crystal, space group, system, functional, remark, result, expt.
cubic Eu₆Ag₆As₁₇, I4̄3m, -, PBE+U, -, largest spin moment on one atom 6.730 μB, -
La2NiSiO6, P4/mmm, -, r²SCAN, not the ground state, magnetic moment 0.17 μB/atom, -
trigonal ordered Sn₀.₅Ge₀.₂₅Si₀.₂₅, P3m1, under an applied pressure of 1.5 GPa, GGA-PBE, -, lattice constant a 4.283 Å; lattice constant c 7.052 Å; density 5.012 g/cm³; mean distance to the nearest neighbour 2.621 Å; shortest distance from Ge to its first shell of neighbours 2.638 Å; longest distance from Ge to its first shell of neighbours 2.663 Å, -
YFe3GaBi, P-6m2, -, SevenNet-l3i5 (machine-learned potential), not the ground state, elastic constant C44 23.99 GPa, -
Ba2TiSnO6, P4/mmm, -, GGA-PBE, -, formation energy -2.63 eV/atom, -
tetragonal Sr₂PtSeO₆, I4/m, -, MACE-MPA-0 (machine-learned potential), -, lowest optical phonon at the zone centre (negative if imaginary) -177.7 cm⁻¹, -
rhombohedral ordered AlP₀.₅As₀.₅, R3m, -, GGA-PBE, -, hole mass (harmonic mean over directions) 0.279 m_e; shear modulus (Hill average) 43.31 GPa; Young's modulus (Hill average) 108.9 GPa; elastic constant C11 140.3 GPa; elastic constant C12 46.05 GPa, -
trigonal ordered MgS₀.₅Se₀.₅, P3m1, +2% strain applied along the [0001] axis, GGA-PBEsol, -, lattice constant a 4.094 Å; lattice constant c 6.738 Å; density 2.711 g/cm³; mean distance to the nearest neighbour 2.486 Å; shortest distance from S to its first shell of neighbours 2.461 Å; longest distance from S to its first shell of neighbours 2.479 Å, -
Ag3Cu3Sn2, Amm2, +1% uniaxial strain along [010], GGA-PBE, -, lattice constant a 4.482 Å; lattice constant b 11.92 Å; lattice constant c 10.33 Å; density 9.046 g/cm³; mean distance to the nearest neighbour 2.748 Å; shortest distance from Sn to its first shell of neighbours 2.757 Å, -
HfSi5N8, I-4, -0.8% uniaxial strain along [001], PET-MAD-S 1.6 (machine-learned potential), -, "energy relative to the unstrained cell 0.371 meV/atom; uniaxial stress, positive in tension -1.348 GPa", -
orthorhombic tridymite (SiO₂), C222₁, "(001) plane strained biaxially by +1.5%, remaining dimensions unchanged", non-SCC DFTB (tight binding), -, "energy relative to the unstrained cell 1.478 meV/atom; mean in-plane stress, positive in tension 1.144 GPa", -
monoclinic TaPO, P2₁/c, -, GGA-PBEsol, -, density of states within about 0.4 eV of the Fermi level 0.379 states/eV per atom, -
GeSi5N8, I-4, "+2% biaxial strain in the (110) plane, other dimensions held", GLLB-SC, doubtful, hole mass (harmonic mean over directions) 1.294 m_e, -
AlP, P63/mmc, -, B3LYP, -, calculated band gap 1.76 eV, "AlP (F-43m): band gap 2.5 eV (4 K, excitonic edge of the indirect gap)"
trigonal Nb₃RuN₄, P3m1, "biaxial ε_∥ = +0.75%, (0001) plane", GGA-PBEsol, -, "density of states within about 0.2 eV of the Fermi level 0.445 states/eV per atom; energy relative to the unstrained cell 1.584 meV/atom; mean in-plane stress, positive in tension 3.118 GPa", -
monoclinic Fe₂Co₂Pd₃Ni, P2/m, "biaxial ε_∥ = +1.6%, (001) plane", GGA-PBE, -, "density of states within about 0.2 eV of the Fermi level 0.951 states/eV per atom; spin polarisation near the Fermi level -70.00 %; largest spin moment on one atom 2.984 μB; energy relative to the unstrained cell 7.065 meV/atom; mean in-plane stress, positive in tension 5.286 GPa", -
tetragonal BiCo₆InN₂, P4/mmm, -, PET-OMat-S (machine-learned potential), -, shear modulus (Hill average) 63.90 GPa; Young's modulus (Hill average) 169.8 GPa; elastic constant C11 252.1 GPa; elastic constant C12 117.6 GPa; elastic constant C13 124.5 GPa; elastic constant C33 252.2 GPa, -
trigonal SnGeSSe₃, P3m1, -, RPBE+D3, doubtful: the gap is so narrow that the bands may be inverted, electron effective mass 0.39 m_e, -
TlSbPF, R3m, -0.75% uniaxial strain along [1-100], LDA, doubtful: it relaxed to a cell whose proportions differ from the given one's by over 8%, volume 21.5 Å³/atom, -
A15 V3Sn, Pm-3n, -, GGA-PBE, -, formation energy -0.08 eV/atom, "formation enthalpy -66.9 kJ/mol (cubic, 298 K)"
cubic TiCo, Pm3̄m, -, GGA-PBEsol, not the ground state; doubtful, spin polarisation near the Fermi level 16.33 %, -
tetragonal FePtNi₆, P4/mmm, +1% strain applied along the [100] axis, MACE-MPA-0 (machine-learned potential), -, "energy relative to the unstrained cell 0.577 meV/atom; uniaxial stress, positive in tension 1.601 GPa", -
trigonal ScIn₂N₃, P3m1, -, GGA-PBEsol, -, bulk modulus 139 GPa, -
cubic ScTe, Fm3̄m, in the unit cell of ScSe, PET-MAD-S 1.6 (machine-learned potential), without LO-TO splitting, highest zone-center phonon 316 cm-1, -